Simulation summary

- I1 In1 Ni3 O8 in #166: r2SCAN+U average volume per atom 14.1 Å^3/atom
- O6 Pt1 Si2 in #147: r2SCAN average volume per atom 14.4 Å^3/atom
- O8 Pr3 Ru2 in #123: r2SCAN average volume per atom 14.4 Å^3/atom
- Ce2Al7 in Imma: r2SCAN average volume per atom 20.3 Å^3/atom
- Ge1 N1 in #11: r2SCAN average volume per atom 13.6 Å^3/atom
- ordered Sc0.75Ga0.25N in #156: r2SCAN average volume per atom 11.4 Å^3/atom
- C1 Y5 in #194: r2SCAN average volume per atom 28.4 Å^3/atom
- VMn2Co3B3 in Pmma: r2SCAN average volume per atom 9.3 Å^3/atom
- MoCo3Ni3 in P21/m: r2SCAN average volume per atom 11.2 Å^3/atom
- Ge1 In2 N4 Zn1 in #82: r2SCAN average volume per atom 13.3 Å^3/atom
- Fe1 Si1 in #14: r2SCAN average volume per atom 10.9 Å^3/atom
- La1 Mg3 N3 in #7: r2SCAN+rVV10 average volume per atom 13.9 Å^3/atom
- O3 Sc2 in #148, no spin: r2SCAN+U average volume per atom 11.9 Å^3/atom [expt.: O3 Sc2 (Ia-3): volume = 11.80 Å³/atom (diffraction)]
- Al12 Be2 Na2 Ni7 O36 Sc1 in #143: r2SCAN average volume per atom 9.1 Å^3/atom
- LuMgTiH7 in C2/m: r2SCAN+rVV10 average volume per atom 8.7 Å^3/atom
- Tl3Lu2CuCd3Zn3Mn2S13 in Cm: r2SCAN average volume per atom 22.9 Å^3/atom